Calculated properties

## Se2V, two-dimensional structure
DFT (r2SCAN) results
remark: doubtful
DOS near E_F (about ±0.2 eV): 0.380 states/eV per atom
electron spin polarization in an energy window around E_F: 12.63 %
max. atomic spin moment m_s: 1.037 μ_B

## zinc-blende CdTe [F-43m]
PBE+D3(BJ) results
volume: 35.0 Å3/atom
experiment: volume = 34.01 Å³/atom (diffraction)

## N3V2Zr [C2/m]
DFT-PBE results
volume: 10.1 Å3/atom

## GaTe, two-dimensional structure, +2% uniaxial strain in its plane, at right angles to a shortest lattice vector
DFT-PBEsol results
E_vac − E_CBM: 3.56 eV

## Co4Cu5Ni [P4/mmm]
DFT-PBEsol results
volume: 10.9 Å3/atom

## GeSnS2Se2, sheet, +1.2% uniaxial strain along a shortest lattice vector
DFT (LDA) results
E_vac − E_CBM: 5.88 eV

## Al2O6ScY [P4/mmm]
DFT (r2SCAN) results
directional harmonic mean hole mass ⟨1/m_h*⟩⁻¹: 0.715 m0

## MgO2Pb [P4/nmm], -0.8% uniaxial strain along [001]
LAK results
volume: 18.8 Å3/atom

## C2O6Sn [C2]
MACE-MPA-0 (machine-learned potential) results
volume: 10.7 Å3/atom

## Mg3S3Se2Zn2 [Cm]
DFT-PBEsol results
ΔH_f: -1.08 eV/atom

## O4TiZr [Cm], +3% biaxial strain in the (001) plane
DFT-PBEsol results
directional harmonic mean hole mass ⟨1/m_h*⟩⁻¹: 1.491 m0
total energy per atom referenced to zero strain: 15.62 meV per atom
mean in-plane stress (negative in compression): 6.366 GPa

## FeGe2LiO6 [C2/c]
DFT (r2SCAN) results
magnetic moment per atom: 0.00 μB/atom